Simulation summary

compound	space group	system	functional	remark	result	measured
GaHfN2	P3m1, no. 156	-	DFT (r2SCAN)	-	formation energy per atom -0.88 eV atom⁻¹	-
CrLiO4Si	P4_122, no. 91	-	r2SCAN+U	-	crystallographic density Dx 4.01 g cm⁻³; formation energy ΔEcp relative to the most competing phases 27 meV atom⁻¹	-
Li4La2BeSiO8	P-42m	-	hybrid DFT (HSE06)	-	magnetization M 0.00 μ_B/atom	-
Al3Pt2(0001)	P-3m1, no. 164	-	DFT (r2SCAN)	-	specific surface energy 1.62 J/m^2	-
Al2Re	Immm, no. 71	-	DFT (r2SCAN)	-	formation energy per atom -0.29 eV atom⁻¹	-
In17Li3N18	Pm, no. 6	-	DFT (r2SCAN)	-	computed band gap Eg 0.19 eV	-
HgS8(100)	C2, no. 5	-	DFT (r2SCAN)	on (100), next to S	EFS(H2 dissociation, adjacent fragments, r²SCAN) -1.97 eV	-
AlLaO5Sr2	P2_1/c, no. 14	-	r2SCAN+U, at the ground state's structure	-	estimated EC − E_5d(Ce³⁺) 0.61 eV	-
Li2O9Si4	Pbcn, no. 60	-	r2SCAN+rVV10	-	crystallographic density Dx 2.49 g cm⁻³; formation energy ΔEcp relative to the most competing phases 26 meV atom⁻¹; cohesive energy per atom 6.10 eV atom⁻¹	-
BaGeN2(010)	Cmce, no. 64	against: water	r2SCAN+rVV10	-	ionisation potential from a semi-local functional 2.07 eV; semilocal electron affinity χ = E_vac − EC -0.64 eV	-
Co2GaSb	P21	-	r2SCAN+rVV10	-	crystallographic density Dx 9.30 g cm⁻³; formation energy ΔEcp relative to the most competing phases 230 meV atom⁻¹; cohesive energy per atom 3.88 eV atom⁻¹; density of states at the Fermi energy 0.13 per eV per atom	-
Ca4N4Si	P-1, no. 2	-	DFT (r2SCAN)	-	G 45 GPa; Young's modulus 116 GPa	-
As8Hf4O27	P1, no. 1	-	DFT (r2SCAN)	-	self-trapping energy of the electron polaron 1.48 eV; electron polaron level below the CBM 2.71 eV; EST (electron localised on a metal or metalloid) 1.48 eV	-
Ag3In4O8	R-3m, no. 166	-	DFT (r2SCAN)	the magnetic order is undecided	maximum local moment m_max 0.12 μ_B; spontaneous magnetization 0.04 T; abs(P(EF)) 38 %; energy of the lowest non-ferromagnetic order relative to the ferromagnetic state 2 meV per magnetic atom	-
Mg2O5Sc2	Pbam, no. 55	-	DFT (r2SCAN)	-	formation energy per atom -3.36 eV atom⁻¹	-
LuPtSn	P-62m, no. 189	-	DFT (PBEsol)	-	formation energy per atom -1.07 eV atom⁻¹	-
Al12Ga3MoPSb15	R3m, no. 160	-	r2SCAN+rVV10	-	crystallographic density Dx 4.53 g cm⁻³; formation energy ΔEcp relative to the most competing phases 102 meV atom⁻¹; cohesive energy per atom 3.45 eV atom⁻¹	-
Cs2F2H4KY	I4/mmm, no. 139	-	hybrid DFT (HSE06)	-	computed band gap Eg 3.78 eV	-
BeMgN4Si2	Pc, no. 7	-	r2SCAN+rVV10	-	magnetization M 0.00 μ_B/atom	-
Pb26BeS27	P3m1	-	r2SCAN+rVV10	-	crystallographic density Dx 7.35 g cm⁻³; formation energy ΔEcp relative to the most competing phases 26 meV atom⁻¹; cohesive energy per atom 3.75 eV atom⁻¹	-
Ge2O7Sm2	Fd-3m, no. 227	-	hybrid DFT (HSE06)	-	formation energy per atom -2.62 eV atom⁻¹	-
As16Au7Co	P1, no. 1	-	DFT (r2SCAN)	-	maximum local moment m_max 1.22 μ_B; spontaneous magnetization 0.00 T; abs(P(EF)) 0.00 %; energy of the lowest non-ferromagnetic order relative to the ferromagnetic state -8 meV per magnetic atom	-
Al6CON4	P21	-	G₀W₀@r2SCAN	-	computed G₀W₀ quasiparticle band gap 5.58 eV	-
AgO6TaTe	P2/c, no. 13	-	DFT (r2SCAN)	-	volume 13.7 Å^3/atom	-
Tm3GaO6	Cmc21	-	DFT (r2SCAN)	-	formation energy per atom -3.53 eV atom⁻¹	-
MgGe8Te2	P-3m1	-	r2SCAN+rVV10	-	volume 24.8 Å^3/atom	-
Ce8O20Pt2Zr(510)	C2/m, no. 12	on: cation	r2SCAN+U	-	E_ads(H2O) on a metal or metalloid ion -1.70 eV; E_ads(NH3) on a metal or metalloid ion -2.29 eV; H2O adsorption energy minus NH3 adsorption energy on a metal/metalloid cation 0.59 eV	-
GeNiTh	P6_3/mmc, no. 194	-	DFT (r2SCAN)	-	computed band gap Eg 0.00 eV	-
CaMgSi	P4/nmm, no. 129	-	vdW-DF-cx	-	computed band gap Eg 0.00 eV	CaMgSi (Pnma): band gap 0.26 eV (photoemission)
CsCu2I4OY	Pmma, no. 51	-	DFT (PBEsol)	-	volume 30.6 Å^3/atom	-
DyF2LiO(010)	Cmcm, no. 63	-	DFT (r2SCAN)	-	specific surface energy 0.35 J/m^2	-
Nb2O5	P21/c	-	DFT (r2SCAN)	-	volume 12.5 Å^3/atom	Nb2O5 (C2/c): volume 11.91 Å³/atom (diffraction)